crystal  space group  case  method  remark  result  observed
TiNbMnRu  -  (110) film, about 9 Å thick, with Re for the outermost Mn  rev-vdW-DF2  -  density of states within about 0.2 eV of the Fermi level 0.809 states/eV per atom  -
LaRhPdP2  -  (100)-oriented slab, about 8 Å thick (on the ordered crystal's own axes), with Y for the outermost La  vdW-DF3-opt2  -  density of states within about 0.2 eV of the Fermi level 0.622 states/eV per atom  -
HfFePtAl  F-43m  (1 1 0) surface plane, 10.9 Å film  mBEEF  -  density of states within about 0.2 eV of the Fermi level 0.598 states/eV per atom; spin polarisation near the Fermi level -11.38 %; largest spin moment on one atom 2.595 μB  -
ZrNb2C3  Immm  (0 1 0) surface plane, 9.0 Å film  optB88-vdW  -  density of states within about 0.2 eV of the Fermi level 0.254 states/eV per atom  -
Mg4IrRh3  R-3m  (10-10) surface, 3.8 Å film  optB88-vdW  -  density of states within about 0.2 eV of the Fermi level 0.972 states/eV per atom  -
YbPd2Si  Pnma  (0 1 0) surface plane, 3.4 Å film  HSE06  doubtful  density of states within about 0.2 eV of the Fermi level 0.260 states/eV per atom  -
IrSb  P63/mmc  -  HSE06  -  density of states within about 0.2 eV of the Fermi level 0.365 states/eV per atom; mean Fermi velocity 9.412 10⁵ m/s  -
Ba3Zn2Ge4  C2/m  (110) surface, 8.2 Å film  HSE06  -  density of states within about 0.2 eV of the Fermi level 0.400 states/eV per atom  -
Ag5Cu2  I4/mmm  (101) surface, 11.3 Å film  rMS-RPBEl  -  density of states within about 0.2 eV of the Fermi level 0.278 states/eV per atom  -
WRhPt  Imm2  (100) surface, 6.8 Å film  PBEsol  -  density of states within about 0.2 eV of the Fermi level 1.000 states/eV per atom  -
PdFeOTe  P4/nmm  (1 0 1) surface plane, 3.5 Å film  PBEsol  doubtful: the cells may differ in a second way, such as a distortion that only some of them made, so their differences needn't come from the stated change  density of states within about 0.2 eV of the Fermi level 0.852 states/eV per atom; spin polarisation near the Fermi level -31.74 %; largest spin moment on one atom 2.826 μB  -
BaAg2Al  P6_3/mmc  (10-10) surface plane, 7.9 Å film  r2SCAN  doubtful  density of states within about 0.2 eV of the Fermi level 0.695 states/eV per atom  -
PdBr3  C2/m  nanosheet, 2 layers  r2SCAN+D3(BJ)-ATM  doubtful: the cells may differ in a second way, such as a distortion that only some of them made, so their differences needn't come from the stated change  density of states within about 0.2 eV of the Fermi level 0.830 states/eV per atom  -
CoSn  P6_3/mmc  (10-10) surface plane, 6.7 Å film  LDA  -  density of states within about 0.2 eV of the Fermi level 1.000 states/eV per atom  -
MgIn2Ga2  P4/mbm  (1 0 0) surface plane, 7.2 Å film  HSE06  doubtful  density of states within about 0.2 eV of the Fermi level 0.292 states/eV per atom  -
UAsS  P4/nmm  -  rVV10  -  density of states within about 0.2 eV of the Fermi level 1.507 states/eV per atom; spin polarisation near the Fermi level 83.69 %; largest spin moment on one atom 2.207 μB  ordered moment = 1.24 μB (for U, 4 K, neutron powder diffraction)